We ran GGA-PBEsol on zuktamrurite (FeP2) and found that its CBM effective mass is 1.17 mₑ. We ran LAK on HfTi3Si4 (Pm) (+2.25% shear strain between [100] and [010]) and found that its calculated VBM–CBM gap is 0.0 eV. In experiments on HfSe2 (P-3m1), the band gap is 1.0 eV (295 K, scanning tunnelling spectroscopy). When HfSe2 (P21/c) is calculated with AM05, the calculated VBM–CBM gap is 0.5 eV. We ran GGA-PBEsol on Hf2O5Se2Y2 (I4/mmm) (P = 4 GPa) and found that its static dielectric constant ε_0 is 14.